rock-salt PbS / DFT-r2SCAN / calculated electronic band gap 0.70 eV [experiment: band gap 0.41 eV (cubic, 298 K)]
ordered Hg0.375Zn0.625S0.625Se0.375 (P3m1, trigonal) / DFT-PBEsol / average volume per atom 22.6 Å3/atom
InSbTe2 (C2/m, monoclinic) / MS2 / calculated electronic band gap 0.45 eV
CrIBr2 (C2), spins ferromagnetic / optB88-vdW+U / calculated electronic band gap 1.11 eV
wurtz-kesterite Ag2FeSiS4, parallel spin alignment / GAM / magnetization M 0.50 Bohr magnetons per atom
Ag3PS4 (Pmn21, orthorhombic), under uniaxial strain of -1.2% in the [010] direction / DFT-r2SCAN / electron effective mass 0.24 m_0
Ti5Ni3 (P4/mmm, tetragonal) / LDA (VWN) / mean density of states in a window of roughly ±0.2 eV centred on EF 1.118 states/eV per atom
Y3Ni2Ag3 (P-62m), -1% biaxial strain in the (0001) plane / DFT-PBEsol (remark: doubtful: the average over energy may be far from the value at the Fermi level itself, and can even change the other way) / mean density of states in a window of roughly ±0.2 eV centred on EF 0.700 states/eV per atom
XA-type Fe2CoSi, +3% (001) biaxial strain, out-of-plane dimension fixed / DFT-r2SCAN / magnetization M 1.42 Bohr magnetons per atom [experiment: unstrained Fe2CoSi (F-43m): saturation moment per atom 1.3 μB (polycrystal, 1.8 K, SQUID magnetometry)]
TaNbPd4 (Cmmm), -1% biaxial strain in the (001) plane / DFT-r2SCAN / average volume per atom 15.6 Å3/atom
Ir2NiSn (P4/mmm, tetragonal) / DFT (LDA) / lowest zone-centre optic mode frequency (negative when imaginary) 93.90 cm-1
Ga3O (P6322, hexagonal) / SCAN / mean density of states in a window of roughly ±0.2 eV centred on EF 0.167 states/eV per atom